FeNbMoO6 in P42nm by HSE06 -> electronic permittivity 6.35, refractive index 2.52, birefringence 0.003, reflectance below the gap 0.187, electronic polarisability 15.7 Å³ per formula unit
orthorhombic BaO3Sr2 in Immm, orthorhombic by HSE06 -> electronic permittivity 3.49, refractive index 1.87, birefringence 0.007, reflectance below the gap 0.092, electronic polarisability 12.0 Å³ per formula unit
orthorhombic Ba2MoO5 in Pna2_1, orthorhombic by r2SCAN -> electronic permittivity 4.29, ionic permittivity 17.5, refractive index 2.07, birefringence 0.074, reflectance below the gap 0.122, electronic polarisability 15.5 Å³ per formula unit
monoclinic AlBBaO4 in Cm, monoclinic by r2SCAN -> electronic permittivity 2.85, ionic permittivity 6.78, refractive index 1.69, birefringence 0.026, reflectance below the gap 0.066, electronic polarisability 8.65 Å³ per formula unit
cubic BaK4O12U3 in Im-3m, cubic by HSE06 -> electronic permittivity 3.70, refractive index 1.92, birefringence 0.000, reflectance below the gap 0.100, electronic polarisability 38.8 Å³ per formula unit
rhombohedral Ag2F12OZr3 in R-3m, rhombohedral by r2SCAN -> electronic permittivity 2.91, refractive index 1.71, birefringence 0.002, reflectance below the gap 0.068, electronic polarisability 21.2 Å³ per formula unit, highest polar longitudinal frequency 690 cm-1
spinel Lu2MnS4 by r²SCAN and HSE06 -> electronic permittivity 5.30, ionic permittivity 6.83, refractive index 2.30, birefringence 0.000, reflectance below the gap 0.155, electronic polarisability 22.7 Å³ per formula unit
orthorhombic MgO4W in Pbcn, orthorhombic by HSE06 -> electronic permittivity 3.97, refractive index 1.99, birefringence 0.114, reflectance below the gap 0.110, electronic polarisability 7.95 Å³ per formula unit; vs experiment: MgO4W (P2/c): refractive index 2.016 (at 1064 nm, middle principal value, prisms)
orthorhombic Ba5O10Ru2 in C222_1, orthorhombic by HSE06 -> electronic permittivity 4.54, refractive index 2.13, birefringence 0.143, reflectance below the gap 0.130, electronic polarisability 35.8 Å³ per formula unit
triclinic Ba6F34Mg11 in P-1, triclinic by HSE06 -> electronic permittivity 2.13, refractive index 1.46, birefringence 0.011, reflectance below the gap 0.035, electronic polarisability 43.8 Å³ per formula unit
tetragonal AcBrO in P4/nmm, tetragonal by HSE06 -> electronic permittivity 3.98, refractive index 1.99, birefringence 0.036, reflectance below the gap 0.110, electronic polarisability 8.39 Å³ per formula unit
monoclinic C8H8Br2CoN2S2 in C2/c, monoclinic by r²SCAN+rVV10 and HSE06 -> electronic permittivity 3.63, ionic permittivity 1.19, refractive index 1.90, birefringence 0.478, reflectance below the gap 0.097, electronic polarisability 33.0 Å³ per formula unit
orthorhombic AlBCaO4 in Ccc2, orthorhombic by HSE06 -> electronic permittivity 2.47, refractive index 1.57, birefringence 0.046, reflectance below the gap 0.050, electronic polarisability 7.11 Å³ per formula unit
monoclinic AmI2 in P2_1/c, monoclinic by HSE06 -> electronic permittivity 4.83, refractive index 2.20, birefringence 0.073, reflectance below the gap 0.140, electronic polarisability 15.7 Å³ per formula unit
cubic Al3GaN4 in P-43m, cubic by HSE06 -> electronic permittivity 4.43, refractive index 2.10, birefringence 0.000, reflectance below the gap 0.127, electronic polarisability 10.9 Å³ per formula unit
rhombohedral Cr2GeMnSe6 in R3, rhombohedral by r²SCAN+U and HSE06 -> electronic permittivity 13.9, ionic permittivity 7.18, refractive index 3.73, birefringence 0.037, reflectance below the gap 0.333, electronic polarisability 41.3 Å³ per formula unit
YN in P63/mmc by HSE06 -> electronic permittivity 5.76, refractive index 2.40, birefringence 0.193, reflectance below the gap 0.169, electronic polarisability 5.02 Å³ per formula unit
monoclinic Co2LiO10P3 in P2_1/m, monoclinic by HSE06 -> electronic permittivity 2.83, refractive index 1.68, birefringence 0.017, reflectance below the gap 0.065, electronic polarisability 15.8 Å³ per formula unit
tetragonal Ga2MgTe4 in I-42m, tetragonal by r²SCAN and r²SCAN+rVV10 -> electronic permittivity 8.03, ionic permittivity 2.57, refractive index 2.83, birefringence 0.107, reflectance below the gap 0.229, electronic polarisability 37.1 Å³ per formula unit
monoclinic Ag3As2InO8 in C2/m, monoclinic by HSE06 -> electronic permittivity 3.75, refractive index 1.94, birefringence 0.044, reflectance below the gap 0.102, electronic polarisability 21.5 Å³ per formula unit
perovskite BaHfS3 by r2SCAN -> electronic permittivity 7.61, ionic permittivity 40.8, refractive index 2.76, birefringence 0.015, reflectance below the gap 0.219, electronic polarisability 20.2 Å³ per formula unit
triclinic O24P6V4Zn3 in P-1, triclinic by HSE06 -> electronic permittivity 3.28, refractive index 1.81, birefringence 0.046, reflectance below the gap 0.083, electronic polarisability 42.0 Å³ per formula unit
monoclinic CaGe2O7V in C2, monoclinic by r²SCAN+U and HSE06 -> electronic permittivity 3.84, ionic permittivity 12.5, refractive index 1.96, birefringence 0.050, reflectance below the gap 0.105, electronic polarisability 15.5 Å³ per formula unit
orthorhombic Ag2O3 in Fdd2, orthorhombic by r2SCAN -> electronic permittivity 11.4, ionic permittivity 1.61, refractive index 3.37, birefringence 0.779, reflectance below the gap 0.294, electronic polarisability 11.6 Å³ per formula unit